Simulation summary

[RPBE] BaZrNi8Sn2 [Cmmm] (remark: doubtful: it includes the strain energy of another functional's geometry): ΔH_f = -0.13 eV atom⁻¹
[rigid-ion Morse (force field)] Sn2GeSiO8 [P2/m] (remark: without LO-TO splitting): ω_max(Γ) = 928 cm^-1
[PBE+rVV10L] Cd₂PbS₃ [Cmmm, no. 65] (remark: doubtful: it includes the strain energy of another functional's geometry): ΔH_f = -0.32 eV atom⁻¹
[PBEsol] In5Al2P2As5 [R3m], +2% uniaxial strain along [0001], other dimensions held: strain energy = 3.754 meV/atom, stress along the uniaxial loading direction (positive for tension) = 2.308 GPa
[PBEsol] CHfNNb [R3m, no. 160], -1.5% uniaxial strain along [0001], other dimensions held: calculated E_g = 0.00 eV
[revPBE+D3(BJ)] AsO₁₀PSb₂ [C2, no. 5], -2.25% uniaxial strain along [001]: conduction-band effective mass = 0.56 m0
[PBEsol] Hf₂Se₆Ti [P3̄m1, no. 164] (remark: doubtful: it includes the strain energy of another functional's geometry): ΔH_f = -1.25 eV atom⁻¹
[PBE+D3(BJ)] HfPtS4 [P2/m], +2% uniaxial strain along [100], other dimensions held (remark: without LO-TO splitting): ω_max(Γ) = 344 cm^-1
[LDA] MoS₂Se₂W [P6̄m2, no. 187], -3% biaxial strain in the (0001) plane: calculated E_g = 0.73 eV; vs experimental value: MoS2Se2W (alloy, P63/mmc): optical gap 1.74 eV (nanostructure, UV-Vis absorbance)
[HSE06@PBE] BiS₃Sb, atomically thin sheet (remark: doubtful): E_vac − E_CBM = 5.09 eV
[PET-OMat-S (machine-learned potential)] Ru4GeSi3 [R3], +1.5% biaxial strain in the (0001) plane: strain energy = 7.103 meV/atom, average in-plane stress (tensile positive) = 5.431 GPa
[r²SCAN] CsCl-type InPd: C44 = 55.72 GPa, Poisson's ratio (Voigt–Reuss–Hill average) = 0.383, longitudinal sound speed in the polycrystalline material = 4.122 km s⁻¹, polycrystalline shear wave velocity = 1.798 km s⁻¹, Θ_D (elastic) = 232.8 K
[PET-OMat-S (machine-learned potential)] KLuSeTe [Pmm2, no. 25]: lowest zone-centre optic mode frequency (negative when imaginary) = 27.44 cm^-1
[mBJ] C₃PbSi₂ [Imm2, no. 44]: conduction-band effective mass = 0.35 m0
[PET-OMAD-S (machine-learned potential)] SrBiO2I [Cmcm], -1% uniaxial strain along [100]: average volume per atom = 22.4 Å^3/atom; vs experimental value: unstrained SrBiO2I (Cmcm): volume 22.80 Å³/atom (diffraction)
[MACE-MPA-0 (machine-learned potential)] AlB₂N₂P [P3m1, no. 156] (remark: without LO-TO splitting): ω_max(Γ) = 995 cm^-1
[PBEsol] κ-Fe3AlC [Pm-3m]: ΔH_f = -0.20 eV atom⁻¹
[rigid-ion Morse (force field)] BaCaO₄Ti [I4mm, no. 107], +1.6% biaxial strain in the (100) plane, other dimensions held: strain energy = 4.763 meV/atom, average in-plane stress (tensile positive) = 3.085 GPa
[PET-OMat-S (machine-learned potential)] Bi₂SbTe₃ [P3̄m1, no. 164] (remark: doubtful: it relaxed to a cell whose proportions differ from the given one's by over 8%): bulk modulus B = 46 GPa
[SCAN] rhombohedral perovskite potassium metaniobate, +2% biaxial strain in the (0001) plane, other dimensions held: conduction-band effective mass = 1.13 m0
[rSCAN] CaGeS₂ [R3̄m, no. 166]: calculated smallest direct gap = 1.886 eV
[PBEsol] BiGaO₃ [P6₃/mmc, no. 194], at 3 GPa: average volume per atom = 13.2 Å^3/atom
[r²SCAN] titanous fluoride (TiF₃), atomically thin sheet, +2% biaxial strain in its plane: maximum site-projected spin moment = 0.912 μB, strain energy = 3.413 meV/atom, mean in-plane stress (σ_xx + σ_yy)/2 (negative in compression) = 1.230 N/m
[LDA] ScN [Fm-3m], +2% uniaxial strain along [111]: lattice parameter a = 4.447 angstrom, ρ = 4.455 g cm⁻³, mean NN distance = 2.224 angstrom, shortest N–neighbor distance in the first coordination shell = 2.224 angstrom, maximum distance from N to its first-shell neighbors = 2.224 angstrom, mean strain normal to the load axis = -0.365 %; vs experimental value: unstrained ScN (B1, Fm-3m): density 4.21 g/cm³; unstrained ScN (NaCl type, Fm-3m): a = 4.496 Å (298 K)
[HSE06@PBE] zirconium oxide (ZrO₂) [P4₂/nmc, no. 137]: calculated E_g = 6.11 eV; vs experimental value: band gap 5.8 eV (tetragonal)
[PBEsol] CdSnO2 [P4/mmm]: C33 = 196.1 GPa, C44 = 33.18 GPa, Poisson's ratio (Voigt–Reuss–Hill average) = 0.365, longitudinal sound speed in the polycrystalline material = 4.774 km s⁻¹, polycrystalline shear wave velocity = 2.203 km s⁻¹, Θ_D (elastic) = 303.3 K
[LAK] orthorhombic O₄PV [Cmcm, no. 63], spins ferromagnetic: maximum site-projected spin moment = 1.885 μB; vs experimental value: O4PV (Cmcm): ordered moment 0.8 μB (for V, at 2 K, by neutron diffraction, on a powder)
[PBE] Si₆Sn₅ [C2/c, no. 15], at 2 GPa: average volume per atom = 21.9 Å^3/atom
[optB88-vdW] Cd₅Mg₃S₇Se [P3m1, no. 156]: conduction-band effective mass = 0.17 m0
[PET-OMAD-S+D3(BJ) (machine-learned potential)] WMoS3Se [P3m1], +1.6% biaxial strain in the (0001) plane, other dimensions held: strain energy = 8.186 meV/atom, average in-plane stress (tensile positive) = 4.636 GPa
[PBEsol] α-N₂SZr₂, +2.4% biaxial strain in the (11-20) plane: average volume per atom = 14.7 Å^3/atom; vs experimental value: unstrained N2SZr2 (P-3m1): volume 14.43 Å³/atom (diffraction)
[HSE06@PBE] BaPbZr2O6 [Pmm2], -1% biaxial strain in the (001) plane: calculated smallest direct gap = 5.152 eV